We ran MACE-MPA-0 (machine-learned potential) on hexagonal LaNi4Au (P-6m2, no. 187) and found that its VRH shear modulus G is 47.65 GPa, its E_VRH is 126.5 GPa, its elastic constant C11 is 167.6 GPa, its elastic constant C12 is 92.05 GPa, its elastic constant C13 is 90.68 GPa and its elastic constant C33 is 226.6 GPa. When a two-dimensional (2D) nanosheet of In2SeS is calculated with HSE06@PBE, the calculated band gap is 2.55 eV. We ran GGA-PBEsol on a two-dimensional (2D) nanosheet of TiSnTaSe6 and found that its E_form is -0.69 eV/atom. When B2 TiZn (Pm-3m) (+1.6% biaxial strain in the (001) plane) is calculated with PET-MAD-S 1.6 (machine-learned potential) (remark: without LO-TO splitting), the highest Γ-point phonon frequency is 225 1/cm. We ran GGA-PBE on monoclinic PbSi5C6 (Cm, no. 8) and found that its average electron effective mass is 0.32 mₑ. When rhombohedral Zn2HfSnO6 (R3, no. 146) is calculated with DFT-LDA, the average electron effective mass is 0.29 mₑ. We ran GFN1-xTB (tight binding) on CaF2-type nickel disilicide (biaxial ε∥ = +0.75%, (001) plane) and found that its lowest ω_opt(Γ) (< 0 if imaginary) is 171.5 1/cm. When HfPtS4 (P2/m) (+1.6% biaxial strain in the (100) plane) is calculated with PET-OMat-S+D3(BJ) (machine-learned potential), the energy difference ΔE with respect to the unstrained lattice is 4.560 meV per atom and the avg. in-plane stress (+ = tension) is 2.157 GPa. Experiment gives unstrained Mn3Sn (P63/mmc) an ordered moment of 3 μB (for Mn, by neutron diffraction). We ran GGA-PBEsol on hexagonal Mn3Sn (P63/mmc, no. 194) (+1.6% biaxial strain parallel to (0001), zero out-of-plane strain) and found that its largest on-site spin moment is 1.644 μB, its energy difference ΔE with respect to the unstrained lattice is 8.083 meV per atom and its avg. in-plane stress (+ = tension) is 5.886 GPa. We ran WC on O3-potassium chromium disulfide (AFM, alternating (10-10) planes) (remark: doubtful: it includes the strain energy of another functional's geometry) and found that its energy relative to the FM-initialized state is 47.57 meV per Cr atom. We ran GGA-PBEsol on a sheet of SnSe (-2% biaxial strain in its plane) and found that its average electron effective mass is 0.09 mₑ. When TiSiO4 (P63mc) (on the lattice of SnSiO4) is calculated with r2SCAN+rVV10, the average electron effective mass is 3.26 mₑ.